Computed values

- Co6 Fe6 Ni1 Pt1 in P4mm, no. 99: PBE total magnetic moment per atom 2.01 μB/atom
- cubic perovskite potassium nickel trifluoride in Pm-3m, no. 221, +3% (001) biaxial strain: vdW-DF-cx total magnetic moment per atom 0.00 μB/atom
- B2 Fe3 Ni1 in Fmm2, no. 42: WC total magnetic moment per atom 0.85 μB/atom
- Fe2Ni3Ag3 in P4mm: PBE total magnetic moment per atom 1.02 μB/atom
- Ce1 Ga3 O4 in Amm2, no. 38, pressurized to 15 GPa: HSE06 total magnetic moment per atom 0.11 μB/atom
- VNbAs2Cl2 in P2/m: HSE06 total magnetic moment per atom 0.00 μB/atom
- Mn1 S3 Sb1 in R-3, no. 148: HSE06 total magnetic moment per atom 0.00 μB/atom
- L10 FePd in P4/mmm: LAK total magnetic moment per atom 1.71 μB/atom [experiment: Fe0.5Pd0.5 (alloy, Fm-3m): saturation moment per atom 1.604 μB]
- Sr2MoCrO6 in P4/mmm, +2% biaxial strain in the (001) plane: LDA (remark: not the ground state) total magnetic moment per atom 0.22 μB/atom
- WReSe4 in P-6m2: LDA total magnetic moment per atom 0.03 μB/atom
- barium iron tantalate in P4/mmm, no. 123, under +4.5% shear between [001] and [110]: LAK total magnetic moment per atom 0.49 μB/atom
- Co2 Fe1 Mn1 Ni4 in Pmm2, no. 25, +2% [100] uniaxial strain: PBE total magnetic moment per atom 1.43 μB/atom
- Co2 O1 Te1 in P3m1, no. 156, +1.2% [11-20] uniaxial strain: PBEsol total magnetic moment per atom 0.65 μB/atom
- Fe2PCl in P4mm, +2% uniaxial strain along [110]: rev-vdW-DF2 total magnetic moment per atom 1.07 μB/atom
- Cd1 Fe1 Ni1 Zn1 in Pmm2, no. 25, +2.4% (001) biaxial strain: LDA total magnetic moment per atom 0.75 μB/atom
- Ag2 Al5 Mn3 in P4/mmm, no. 123: rSCAN total magnetic moment per atom 0.77 μB/atom
- Mn3 Re3 Sn2 in Pm, no. 6: PBE total magnetic moment per atom 1.01 μB/atom
- Au1 Gd1 In1 in P-62m, no. 189: PBEsol total magnetic moment per atom 2.37 μB/atom
- mercury ferrite in I41/amd, no. 141: PBE+U total magnetic moment per atom 0.00 μB/atom
- In1 Mn3 Sb1 Ti3 in Amm2, no. 38, +0.8% (001) biaxial strain: AM05 (remark: doubtful) total magnetic moment per atom 0.58 μB/atom
- K2AuMnF6 in Fm-3m: LAK total magnetic moment per atom 0.40 μB/atom
- L12 VPt3, ε_biax = -1.5% in the (111) plane, all other strains zero: r2SCAN total magnetic moment per atom 0.34 μB/atom [experiment: unstrained VPt3 (Pm-3m): saturation moment per atom 0.025 μB (4.2 K, high-field magnetization to 150 kOe)]
- As1 Cr1 Fe1 in P-62m, no. 189: r2SCAN (remark: not the ground state) total magnetic moment per atom 1.67 μB/atom
- MnB2 in P6/mmm, +3% biaxial strain in the (0001) plane: PBE total magnetic moment per atom 0.00 μB/atom [experiment: unstrained MnB2 (P6/mmm): saturation moment per atom 0.19 μB (per Mn atom, corrected for Mn3B4 impurity)]
- nickel monoaluminide in Pm-3m, no. 221, lattice fixed to that of PdAl: LAK total magnetic moment per atom 0.00 μB/atom
- Al1 Mn6 Si1 in Pm-3, no. 200, lattice fixed to that of Mo6AlSi: PBE total magnetic moment per atom 2.42 μB/atom
- Fe1 Hf2 K1 O6 in Amm2, no. 38: LDA total magnetic moment per atom 0.50 μB/atom
- FeNi in R-3m: revTPSS total magnetic moment per atom 1.67 μB/atom [experiment: Fe0.5Ni0.5 (alloy, Fm-3m): saturation moment per atom 1.65 μB (magnetisation)]
- dicobalt germanide in Pnma, no. 62, ε_biax = +2% in the (010) plane, all other strains zero: PBEsol total magnetic moment per atom 0.38 μB/atom
- Co1 Mo1 in Pm-3m, no. 221: revTPSS total magnetic moment per atom 1.08 μB/atom
- Cr1 Mn4 O8 Sb1 in C2, no. 5: r2SCAN total magnetic moment per atom 0.00 μB/atom
- F4 Mn1 Pd1 in Cmmm, no. 65, alternating spin-up and spin-down (010) planes: PBEsol total magnetic moment per atom 0.00 μB/atom